Simulation summary

Within r2SCAN+U and HSE06, BaLa2Cr2TiO9 (No. 65) is found to have a maximum polar-mode LO frequency ω_LO of 756 cm-1. SnNS (No. 14) was studied in DFT-HSE06, where its high-frequency dielectric constant ε_∞ equals 7.65, its refractive index equals 2.77, its birefringence δ equals 1.332, its normal-incidence reflectivity from ε_∞ equals 0.220 and its electronic polarizability α_e equals 12.3 Å³ per formula unit. YAgOS (No. 54) was studied in DFT-r2SCAN (remark: has imaginary modes), where its high-frequency dielectric constant ε_∞ equals 6.25, its refractive index equals 2.50, its birefringence δ equals 0.090, its normal-incidence reflectivity from ε_∞ equals 0.184, its electronic polarizability α_e equals 10.5 Å³ per formula unit and its maximum polar-mode LO frequency ω_LO equals 585 cm-1. Within HSE06 + SOC, electron carriers in molybdenum difluoride dioxide (No. 26) is found to have a peak τ-scaled power factor σS²/τ at 300 K of 12 ×10¹⁰ W/(m K² s), a peak τ-scaled power factor σS²/τ at 600 K of 24 ×10¹⁰ W/(m K² s) and a peak τ-scaled power factor σS²/τ at 900 K of 34 ×10¹⁰ W/(m K² s). Positive charge carriers (holes) in potassium amidozincate (No. 2) was studied in HSE06 + SOC, where its S (600 K, doping 1e+18 cm⁻³) equals 713 μV/K, its S (600 K, doping 1e+19 cm⁻³) equals 515 μV/K, its S (600 K, doping 1e+20 cm⁻³) equals 318 μV/K and its S (600 K, doping 1e+21 cm⁻³) equals 132 μV/K. Within HSE06 + SOC, chalcopyrite AgGaSe2 (I-42d) is found to have an intrinsic Seebeck coefficient at 900 K of -569 μV/K. LiTaO2 (P63/mmc) was studied in DFT-r2SCAN, where its axial strain ε_a (%) at a volume strain of 1% equals 0.23 and its relative change in cell parameter c (%) for a relative volume change of 1% equals 0.54. Within DFT-r2SCAN, monoclinic aluminium niobate is found to have a peak center of the strongest Raman line of 927 cm-1, an area % of the strongest Raman peak of 32, an absolute Raman efficiency of the dominant peak of 320 ×10⁻⁹ per cm per sr, a sum of the scattering efficiencies of all Raman lines of 1000 ×10⁻⁹ per cm per sr and an average ion-clamped dielectric constant of 3.90. Within HSE06 + SOC, CaBe2As2 (No. 164) is found to have a 600 K intrinsic carrier concentration of 8.9e+14 cm⁻³ and a 900 K intrinsic carrier concentration of 7e+16 cm⁻³. Within DFT-r2SCAN, MgZnS2 (No. 160) is found to have a peak center of the strongest Raman line of 78 cm-1, an area % of the strongest Raman peak of 66, an absolute Raman efficiency of the dominant peak of 61 ×10⁻⁹ per cm per sr, a sum of the scattering efficiencies of all Raman lines of 93 ×10⁻⁹ per cm per sr and an average ion-clamped dielectric constant of 4.56. Within r2SCAN+rVV10, AgInTeSe (No. 9) is found to have an energy above the convex hull of 7 meV atom⁻¹, a cohesive energy per atom of 3.16 eV/atom, a theoretical density of 5.86 g/cc and a SOC-corrected formation energy of -0.401 eV/atom. Within r2SCAN+U, tetragonal La2CoO4 (No. 139) is found to have a magnetic moment per atom of 0.00 μB/atom. TaTe4 (P4/mcc) was studied in r2SCAN+rVV10, where its calculated band-gap energy (incl. SOC) equals 0.00 eV. Experiment gives it a band gap of 0 eV (metallic, no gap). BaMn2P2 (No. 139) (T/K = 300) was studied in DFT-r2SCAN, where its cubic anharmonic force as a percentage of the harmonic force at classical thermal displacements equals 19, its percentage contribution of four-phonon processes to the scattering of heat-carrying phonons equals 11 and its percent of lattice heat conduction due to interband phonon tunneling equals 1. Within r2SCAN+U, Ca2NiPtO6 (No. 14) is found to have an rms atomic displacement of calcium per Cartesian direction at 298 K of 0.087 Å, an rms atomic displacement of nickel per Cartesian direction at 298 K of 0.069 Å, an rms atomic displacement of platinum per Cartesian direction at 298 K of 0.061 Å and an rms atomic displacement of oxygen per Cartesian direction at 298 K of 0.087 Å. YB4 (P4/mbm) was studied in DFT-r2SCAN, where its α_V/3 at 1000 K equals 8.5 ×10⁻⁶ K⁻¹ and its α_V/3 at 1300 K equals 8.7 ×10⁻⁶ K⁻¹. Within DFT-r2SCAN, Cr3Si-type trimolybdenum silicide is found to have a first-neighbor distance r(Mo–Mo) of 2.44 Å and a Mo–Si nearest-neighbor distance of 2.73 Å. Positive charge carriers (holes) in GST-225 (No. 8) was studied in HSE06 + SOC, where its maximum power factor divided by relaxation time at 600 K with a Seebeck coefficient magnitude of at least 100 μV/K equals 32 ×10¹⁰ W/(m K² s) and its maximum power factor divided by relaxation time at 900 K with a Seebeck coefficient magnitude of at least 100 μV/K equals 54 ×10¹⁰ W/(m K² s). Sm4O4Se3 (No. 38) (T/K = 600) was studied in DFT-r2SCAN, where its median velocity of phonons carrying heat along the worst-conducting direction equals 1.8 km/s and its median phonon lifetime (heat-carrying modes, minimum-κ direction) equals 13 ps. Ho2HfS5 (Pnma) (at 300 K) was studied in DFT-r2SCAN, where its cubic anharmonic force as a percentage of the harmonic force at classical thermal displacements equals 15, its percentage contribution of four-phonon processes to the scattering of heat-carrying phonons equals 4 and its percent of lattice heat conduction due to interband phonon tunneling equals 9. Within r2SCAN and r2SCAN+rVV10, CaAg2SiSe4 (No. 23) is found to have a maximum polar-mode LO frequency ω_LO of 425 cm-1. Within r2SCAN + SOC, MgBeSn2As4 (No. 82) (remark: The undoped crystal's own electrons and holes change the coefficient by 10 μV/K or more up to 10¹⁸ per cm³ at 900 K, and the second set's often at heavier doping and lower temperature too. Those values hang on the gap, and on giving electrons and holes the same relaxation time. r2SCAN usually makes a gap too narrow. HSE06 gives these bands a gap of 1.20 eV) is found to have a 600 K intrinsic carrier concentration of 7.5e+15 cm⁻³ and a 900 K intrinsic carrier concentration of 2.8e+17 cm⁻³. Within DFT-r2SCAN, CuPtPS2 (No. 36) (T/K = 300) is found to have a lattice contribution to the thermal conductivity of 15 W/m-K, a lattice thermal conductivity without isotope scattering of 16 W/m-K, a lattice thermal conductivity including grain-boundary scattering (100 nm grains) of 6.7 W/m-K, a thermal diffusivity of the lattice of 7.1 mm²/s, an isochoric heat capacity Cv of 2.17 MJ/(m³ K) and an anharmonic linewidth/frequency (heat-capacity-weighted, %) of 0.76. BaCr(PO4)2 (No. 12) was studied in r2SCAN+U, where its average self-force constant of Ba equals 79 N/m, its average self-force constant of Cr equals 447 N/m, its average self-force constant of P equals 917 N/m and its average self-force constant of O equals 331 N/m. Within HSE06 + SOC, electron carriers in cesium monouranate (No. 139) is found to have a peak τ-scaled power factor σS²/τ at 300 K of 7.1 ×10¹⁰ W/(m K² s), a peak τ-scaled power factor σS²/τ at 600 K of 12 ×10¹⁰ W/(m K² s) and a peak τ-scaled power factor σS²/τ at 900 K of 18 ×10¹⁰ W/(m K² s). Positive charge carriers (holes) in pyrochlore bismuth pyrotitanate was studied in r2SCAN + SOC, where its S (600 K, doping 1e+18 cm⁻³) equals 862 μV/K, its S (600 K, doping 1e+19 cm⁻³) equals 664 μV/K, its S (600 K, doping 1e+20 cm⁻³) equals 465 μV/K and its S (600 K, doping 1e+21 cm⁻³) equals 265 μV/K. Within r2SCAN+U+rVV10, chromium(III) oxychloride (No. 59) is found to have an rms atomic displacement of chromium per Cartesian direction at 0 K of 0.038 Å, an rms atomic displacement of oxygen per Cartesian direction at 0 K of 0.051 Å and an rms atomic displacement of chlorine per Cartesian direction at 0 K of 0.055 Å. LaGe5 (No. 71) was studied in DFT-r2SCAN, where its a-axis plasma energy equals 6.9 eV, its b-axis plasma energy equals 4.6 eV and its plasma frequency ω_p along c equals 6.9 eV. Pr2Zn6Ge3 (P-62m) was studied in DFT-r2SCAN, where its rms atomic displacement of praseodymium per Cartesian direction at 298 K equals 0.077 Å, its rms atomic displacement of zinc per Cartesian direction at 298 K equals 0.108 Å and its rms atomic displacement of germanium per Cartesian direction at 298 K equals 0.080 Å. RbFe(SO4)2 (No. 147) was studied in r2SCAN+U, where its V/N equals 14.3 Å³/atom. Within r2SCAN + SOC, Nb2Rh2GaSb (I-42d) (remark: The undoped crystal's own electrons and holes change the coefficient by 10 μV/K or more up to 10¹⁸ per cm³ at 600 K and up to 10¹⁹ at 900 K, and the second set's often at heavier doping and lower temperature too. Those values, of which some even have their sign reversed, hang on the gap, and on giving electrons and holes the same relaxation time. HSE06 gives these bands a gap of 0.91 eV) is found to have an intrinsic Seebeck coefficient at 300 K of -258 μV/K, an intrinsic Seebeck coefficient at 600 K of -163 μV/K and an intrinsic Seebeck coefficient at 900 K of -156 μV/K. Within HSE06 + SOC, CaLa2Te4 (No. 122) is found to have an intrinsic thermopower at 900 K with a scattering rate proportional to the density of states of -91 μV/K.